First-principles data

Ga4 In3 P7 (R3m) by GFN1-xTB (tight binding) → volume 24 A^3/atom
Mo1 Se4 W1, two-dimensional structure, +2.25% uniaxial strain in its plane, at right angles to a shortest lattice vector, other dimensions held by DFT (PBE) → lowest optical phonon frequency at Γ (imaginary shown as negative) 96.18 cm⁻¹
TaWMo3Cu (R3m) by MACE-MPA-0 (machine-learned potential) → ΔHf 0.2 eV/atom
Cu1 Ni2 Sn1 (Ama2), +0.5% biaxial strain in the (001) plane by DFT (PBEsol) → volume 13 A^3/atom [measured: unstrained Cu1 Ni2 Sn1 (Fm-3m): volume = 13.05 Å³/atom (diffraction)]
Ge1 Si1 (I4̄m2) by PET-OMAD-S (machine-learned potential) → volume 17 A^3/atom
cubic LaFeO₃ (Pm3̄m) by WC (remark: doubtful) → net magnetization 0.6 μB per atom [measured: LaFeO3 (orthorhombic perovskite, Pnma): saturation moment per atom = 0.0088 μB (single crystal, in a saturating field, weak ferromagnetic moment of canted antiferromagnet, bulk)]
Bi2 Na2 O3 Se1 (Imm2) by DFT (PBE) → me* 0.62 m_0
cubic CrN by DFT (PBE) (remark: not the ground state; doubtful) → volume 9 A^3/atom [measured: volume = 8.92 Å³/atom (diffraction)]